Computed values

Calculations on Nb$_{4}$C$_{3}$ (space group No. 221) with r²SCAN, for the best-conducting or the mean polarisation (remark: above a zero of ε1 at 1.64 eV that is too damped to count) yield an energy of the lowest plasmon for the best-conducting or the mean polarisation of 9.94 eV. Calculations on Au$_{3}$Cs (space group No. 166) (wavelength: 633, thickness: 10) with PBEsol, for the best-conducting or the mean polarisation (remark: above a zero of ε1 at 4.23 eV that is too damped to count) yield an energy of the lowest plasmon for the best-conducting or the mean polarisation of 17.15 eV. Calculations on Na6CdTe4 (space group P-42m) with r²SCAN+rVV10 yield a volume of 32 Å³ per atom. Calculations on PtSbP (space group No. 198) with HSE06+D3 yield a calculated least direct gap of 1.29 eV, a density of 10.68 g/cm³ and an energy above competing phases of 78 meV/atom. With r2SCAN, we obtain for NaLi3B4O8 (space group P1) a net moment of 0.0 μB per atom. With r2SCAN, we obtain for K3V5O14 (space group P31m) a volume of 15 Å³ per atom. In experiments on it, the volume is 14.72 Å³/atom (100 K, diffraction). With r²SCAN+rVV10, we obtain for Hg$_{3}$Li$_{3}$Na$_{2}$ (space group No. 193) a volume of 22 Å³ per atom. With r2SCAN, we obtain for BiPb$_{3}$Ni$_{4}$Zr$_{4}$ (space group No. 215) a net moment of 0.0 μB per atom. Calculations on PdRhFe$_{2}$ (space group No. 139) with r2SCAN yield a root-mean-square Fermi velocity of 2.68 10⁵ m/s and an excess of the majority spin's squared plasma frequency over the minority's of 0.0 eV². Calculations on SnBeF$_{4}$ (space group No. 31) with PBEsol, for one domain at 0 K yield a size of the longitudinal piezoelectric coefficient d along c of 24.0 pC/N. Calculations on Ga$_{5}$CuSe$_{8}$ (space group No. 111) with r2SCAN yield a volume of 24 Å³ per atom. Calculations on BaPb2AuO6 (space group Cmmm) with PBEsol yield a density of 8.83 g/cm³ and a states at Fermi level of 0.14 per eV per atom. Calculations on BaSiN2 (space group Cmce) with r²SCAN+rVV10 yield a hole mass in the heaviest direction of 5.25 mₑ, a holes' distance to the next band at their edge of 0.39 eV, an electrons' least distance to the next band, among the states near their edge of 0.00 eV and a holes' least distance to the next band, among the states near their edge of 0.20 eV. Calculations on AlNbTi$_{2}$ (space group No. 225) with r2SCAN yield a net moment of 0.0 μB per atom. Calculations on MgHgPb (space group P4/nmm) (no spin) with r2SCAN yield a volume of 27 Å³ per atom. With DD-r²SCANH with spin-orbit coupling, we obtain for CsClF (space group No. 139) an excess of the least direct gap over the band gap by DD-r2SCANH of 0.01 eV. Calculations on Sr$_{3}$SiO (space group No. 167) with DD-RSH-CAM with spin-orbit coupling yield a calculated band gap of 0.5 eV. As measured, Sr3SiO (Pnma) has a band gap of 0.84 eV (powder, diffuse reflectance). Calculations on CdPb$_{2}$TeO$_{6}$ (space group No. 148) with HSE06 with spin-orbit coupling yield a spin splitting at the conduction edge in HSE06 of 0.000 meV, a band gap with spin-orbit coupling in HSE06 of 3.39 eV, a spin splitting at the valence edge in HSE06 of 0.000 meV, a Rashba coefficient of the conduction edge in HSE06 of 0.00 eV Å, a Rashba coefficient of the valence edge in HSE06 of 0.00 eV Å and an excess of the least direct gap over the band gap with spin-orbit coupling in HSE06 of 0.79 eV. With r2SCAN, we obtain for Na2Sn2Ge2O7 (space group P321) a volume of 15 Å³ per atom. With r²SCAN+rVV10, we obtain for LiFeS2 (space group I-42d) a density-of-states mass of the electrons of 1.91 mₑ, an electron mass in the lightest direction of 1.88 mₑ, an electron mass in the heaviest direction of 2.41 mₑ, an electrons' distance to the next band at their edge of 0.37 eV, a density-of-states mass of the holes of 2.30 mₑ and a hole mass in the lightest direction of 1.27 mₑ. With r2SCAN, we obtain for AlTc$_{2}$Sc (space group No. 225) an energy of formation of -0.2 eV per atom. Calculations on Rb4BaW3O12 (space group P63) with r2SCAN yield an electronic permittivity of 2.48, a lowest optical vibration at Γ of -27 cm⁻¹ and a highest vibration at Γ, with the longitudinal shift of 945 cm⁻¹. Calculations on KPd3BiS2 (space group R-3m) with r2SCAN yield an energy of formation of -0.5 eV per atom. Calculations on GaZnCsS$_{3}$ (space group No. 38) with r2SCAN yield a density of 4.03 g/cm³, an energy above competing phases of 42 meV/atom and a cohesive energy of 3.44 eV/atom.